First-principles data

Co2AsO3(AsO4) (#1) | r2SCAN+U | maximum local magnetic moment 2.91 μB | spontaneous magnetization 0.00 T | ferromagnetic stabilization energy relative to the lowest competing magnetic order -33 meV per magnetic atom
UPd3Be2 (#191) | PBE | maximum local magnetic moment 2.51 μB | spontaneous magnetization 0.00 T | modulus of the electron spin polarization P(EF) 0.0 % | ferromagnetic stabilization energy relative to the lowest competing magnetic order -2 meV per magnetic atom
Ru2TaSi (Fm-3m) | PBE | maximum local magnetic moment 0.08 μB | spontaneous magnetization 0.04 T | modulus of the electron spin polarization P(EF) 10 % | ferromagnetic stabilization energy relative to the lowest competing magnetic order 0.0 meV per magnetic atom
KCuFe2O4 (P-3m1) | r2SCAN+U | maximum local magnetic moment 4.01 μB | spontaneous magnetization 0.00 T | ferromagnetic stabilization energy relative to the lowest competing magnetic order -3 meV per magnetic atom
MnCo (Pm-3m) | r2SCAN | maximum local magnetic moment 3.02 μB | modulus of the electron spin polarization P(EF) 85 %
CdCrF5 (#71) | r2SCAN+U | maximum local magnetic moment 2.39 μB | spontaneous magnetization 0.00 T | ferromagnetic stabilization energy relative to the lowest competing magnetic order -17 meV per magnetic atom
SrCaVO4 (#5) | r2SCAN+U | maximum local magnetic moment 0.74 μB | spontaneous magnetization 0.00 T | ferromagnetic stabilization energy relative to the lowest competing magnetic order -12 meV per magnetic atom
rutile-type MnF2 | HSE06+D3 | maximum local magnetic moment 4.25 μB | spontaneous magnetization 0.00 T | ferromagnetic stabilization energy relative to the lowest competing magnetic order -24 meV per magnetic atom [experiment: ordered moment = 5 μB (rutile, for Mn)]
MnFeIr2 (#123) | PBE | maximum local magnetic moment 2.57 μB | spontaneous magnetization 0.00 T | modulus of the electron spin polarization P(EF) 0.0 % | ferromagnetic stabilization energy relative to the lowest competing magnetic order -184 meV per magnetic atom
CaMn2C2 (I4/mmm) | r2SCAN | maximum local magnetic moment 1.90 μB | spontaneous magnetization 0.00 T | modulus of the electron spin polarization P(EF) 0.0 % | ferromagnetic stabilization energy relative to the lowest competing magnetic order -7.8 meV per magnetic atom
NaFeO2 (Cmc21) | r2SCAN+U | maximum local magnetic moment 3.67 μB | spontaneous magnetization 0.00 T | ferromagnetic stabilization energy relative to the lowest competing magnetic order -266.3 meV per magnetic atom [experiment: NaFeO2 (R-3m): saturation moment per atom = 1.25 μB (in a saturating field, pulsed-field magnetization to 25 T); NaFeO2 (β, Pna21): ordered moment = 4.2 μB (for Fe, 290 K)]
VWC2 (#194) | r2SCAN | maximum local magnetic moment 0.80 μB | spontaneous magnetization 0.30 T | modulus of the electron spin polarization P(EF) 89 % | ferromagnetic stabilization energy relative to the lowest competing magnetic order 26 meV per magnetic atom